Simulation summary

rhombohedral Sr2AsBr [R-3m], in the Sr2AsCl lattice by DFT (PBEsol) -> average electron effective mass 0.37 m0
SrMnTeO6 [P312] by SCAN+rVV10 -> net spin moment 0.33 μ_B/atom
CdSiO$_3$ (cadmium metasilicate) [P2$_1$/c, No. 14], ε_[010] = -2%, uniaxial by PET-OMat-S+D3(BJ) (machine-learned potential) -> mean atomic volume 12.9 Å^3/atom [expt.: unstrained CdSiO3 (P21/c): volume 12.62 Å³/atom (293 K, diffraction)]
RhCo3P [Pm-3m] by DFT (PBEsol) -> density of electronic states g(E) within roughly 0.2 eV on either side of the Fermi level 1.714 states/eV per atom, spin polarization ratio near the Fermi energy -64.85 %, second-order elastic constant C$_{11}$ 382.0 GPa, second-order elastic constant C$_{12}$ 54.20 GPa, second-order elastic constant C$_{44}$ -13.81 GPa, max. atomic spin moment m$_s$ 1.327 μB
ZrSc$_5$Ru$_8$In$_2$ [P2/m, No. 10] by r2SCAN meta-GGA -> mean atomic volume 16.4 Å^3/atom
B4NPAs2 [P-4m2] by AM05 (remark: doubtful: the gap is so narrow that the bands may be inverted) -> average electron effective mass 0.29 m0
TiWRu$_3$Co$_3$ [P$\bar{4}$m2, No. 115] by MACE-MPA-0 (machine-learned potential) -> E$_{form}$ -0.17 eV per atom
AuSn4Sb [R-3m] by r²SCAN+SOC -> mean atomic volume 28.1 Å^3/atom
Ga$_2$SeS [R3m, No. 160], (0001) plane strained biaxially by +1% by r²SCAN+D3(BJ) -> lattice strain perpendicular to the (0001) planes -0.540 %
Mn$_2$FeSn [P4/mmm, No. 123] by MACE-MPA-0 (machine-learned potential) -> lowest optical-branch frequency at the BZ center (negative for an imaginary mode) 123.8 cm⁻¹
U$_2$PdC$_2$ [I4/mmm, No. 139] by MGGAC -> net spin moment 0.68 μ_B/atom
CsCd4Bi3 [P4/mmm] by DFT-LDA -> reflectance R at λ = 589 nm 52.68 %, real refractive index (589 nm) 3.598, Im(ñ) at 589 nm 3.045, real refractive index (193 nm) 0.527, Im(ñ) at 193 nm 1.543
AlGaB$_4$ [Immm, No. 71] by DFT (PBEsol) -> reflectance R at λ = 589 nm 79.95 %, real refractive index (589 nm) 1.318, Im(ñ) at 589 nm 4.574, real refractive index (193 nm) 2.353, Im(ñ) at 193 nm 3.024
CsSnPBr6 [P312] by vdW-DF-cx -> E$_{form}$ -1.08 eV per atom
LaTlS$_2$ [R$\bar{3}$m, No. 166], ordering with P2/m symmetry, 50% of pairs unlike by HSE06 hybrid DFT (remark: doubtful: it includes the strain energy of another functional's geometry) -> energy relative to the R$\bar{3}$m ordering 0.008 meV atom⁻¹
Hf3Te2 [I4/mmm], +2.4% biaxial strain in the (001) plane, other dimensions held by rVV10 -> density of electronic states g(E) within roughly 0.2 eV on either side of the Fermi level 0.640 states/eV per atom, E(ε) − E(0) 17.40 meV atom⁻¹, average in-plane normal stress (+ tensile, − compressive) 4.361 GPa
C$_6$F$_8$O$_4$ [P$\bar{1}$, No. 2], ε_[100] = +3%, uniaxial by rVV10 (remark: doubtful) -> average electron effective mass 6.16 m0
Mo2Ag2CuAl3 [P4mm] by DFT (PBEsol) -> E$_{form}$ 0.10 eV per atom
TaNb$_3$As$_4$ [P2$_1$/m, No. 11], at 3 gigapascals by WC -> density of electronic states g(E) within roughly 0.4 eV on either side of the Fermi level 0.534 states/eV per atom
Nb$_5$W [P4/mmm, No. 123] by MACE-MPA-0 (machine-learned potential) -> second-order elastic constant C$_{11}$ 310.6 GPa, second-order elastic constant C$_{12}$ 138.9 GPa, second-order elastic constant C$_{13}$ 127.3 GPa, second-order elastic constant C$_{33}$ 284.5 GPa, second-order elastic constant C$_{44}$ -3.73 GPa
K$_2$FeRuO$_6$ [R3m, No. 160], ε_[0001] = -1.5%, uniaxial by r2SCAN meta-GGA -> mean atomic volume 13.4 Å^3/atom
NbSnPtS$_6$ [P3m1, No. 156], at 4 gigapascals by rev-vdW-DF2 -> mean atomic volume 18.7 Å^3/atom
Fe$_3$Pt [Cmmm, No. 65], lattice fixed to that of Fe$_3$Ni by DFT (PBEsol) -> computed band gap 0.00 eV
PbSn4Te5 [C2/m] by r2SCAN meta-GGA -> average Te-site bond length (6 nearest neighbors) 3.203 Å